Cd2Fe2O5 (Cc) by r²SCAN => maximum spin magnetic moment on a single atom 4.050 μB
Fe2Ni5 (C2/m), +3% (001) biaxial strain by PBEsol => net magnetization 1.19 Bohr magnetons per atom
Sr2NbTiO6 (P4/mmm), under 4 GPa by PBEsol => ΔV/V -2.037 %
TiMoS3 (P2_1/m), -1.5% (001) biaxial strain by r²SCAN => longest Mo–neighbour distance in the first coordination sphere 2.783 Å, strain component in the direction normal to (001) 0.907 %
HfSnS2Se2 (P3m1), under uniaxial strain of -1.5% in the [11-20] direction by GW (G₀W₀@PBE) => calculated minimum direct band gap 2.041 eV
δ-tungsten mononitride (P-6m2), -3% (0001) biaxial strain by PBE => atomic volume 9.9 Å³/atom [measured: unstrained WN (P-6m2): volume 10.23 Å³/atom (diffraction)]
ordered Hg0.25Cd0.5Zn0.25O (P3m1) by MACE-MPA-0 (machine-learned potential) => lowest zone-centre optic mode frequency (negative when imaginary) 20.80 1/cm
MnFePd3Co3 (P2/m), +3% (010) biaxial strain by PBEsol => a 5.384 Å, b-axis length 3.529 Å, c lattice constant 5.408 Å, crystal density 9.808 g/cm³, mean NN distance 2.571 Å, minimum distance from Fe to its nearest neighbors 2.580 Å
Ir11Ni (P-6m2), under 2 GPa by PBE (remark: without LO-TO splitting) => ω_max(Γ) 248 1/cm
TaWAl4 (Cmmm) by RPBE => electronic density of states near the Fermi level (within about 0.2 eV) 0.780 states/eV per atom
NiAl (nickel monoaluminide) (P4/nmm) by PBEsol => formation enthalpy -0.44 eV/atom [measured: NiAl (Pm-3m): formation enthalpy -118 kJ/mol (ordered)]
WTaS2Se2 (P-6m2), [11-20], [0001] shear strain component = +2.25% by optB88-vdW => electronic density of states near the Fermi level (within about 0.2 eV) 0.437 states/eV per atom, E(ε) − E(0) 0.328 meV/atom, shear stress σ_s 0.231 GPa